Computed values

compound	symmetry	method	remark	volume [Å³/atom]	lab value
Sc4Ir2CoNi	C2/m	SevenNet-0 (machine-learned potential)	-	16.3	-
Bi1 Mg3 Y4	R-3m, #166	PET-MAD-S 1.6 (machine-learned potential)	-	27.4	-
Ag2 Sr1 Zn1	R3m, #160	DFT-r2SCAN	-	24.4	-
La2Zn3Ga2	C2/m	HSE12	-	22.0	-
B7 C1 Nb4	P-6m2, #187	DFT-PBEsol	-	9.5	-
ordered NbMo0.5W0.5PtAl5	Fmm2, #42	DFT-PBEsol	-	15.2	-
ordered Cu2Hf0.5Zr0.5Se3	Pm, #6	r2SCAN+D3(BJ)	-	21.3	-
Al2 As2 Ga1 P1	C2/m, #12	MACE-MPA-0 (machine-learned potential)	-	17.9	-
Au4 Ga4 Ni3 Pd1 Pt4	I4mm, #107	DFT-r2SCAN	-	14.5	-
CeTiGe	P4/nmm	MACE-MPA-0 (machine-learned potential)	-	21.8	-
chalcopyrite ZnGeSb2	-	r2SCANh	-	28.2	-
Pt1 Sr1 Zn1	Pnma, #62	AM05	-	21.4	-
Al2 Au1 Pd1	Pmn21, #31	PET-OMat-S (machine-learned potential)	-	16.6	-
FrK2As	Fm-3m	DFT-PBEsol	-	35.7	-
Co5 Mn1 Ni4	Pmmm, #47	HISS	doubtful	12.6	-
tetragonal lanthanum orthoniobate	-	DFT-PBEsol	-	13.8	LaNbO4 (C2/c): volume 13.95 Å³/atom (diffraction)
P1 Ta1 Ti2	Cmcm, #63	DFT-HSE06	-	15.3	-
barite-type potassium fluoborate	-	DFT-PBEsol	-	13.8	volume 13.97 Å³/atom (diffraction)
ScAgCr2O8	I-4m2	DFT-r2SCAN	-	12.4	-
Al6 As1 B2 N2 P5	P1, #1	DFT-r2SCAN	-	15.8	-
ordered In0.25Al0.75As0.5P0.5	Pmm2, #25	SCAN	-	22.7	-
Ag1 Cu1 F6	R-3, #148	DFT-PBEsol	-	13.4	-
In1 Ni1 Ru1 Zr1	F-43m, #216	MACE-MPA-0 (machine-learned potential)	-	16.6	-
ordered GaP0.5Sb0.5	Pmn21, #31	vdW-DF-C09	-	24.7	-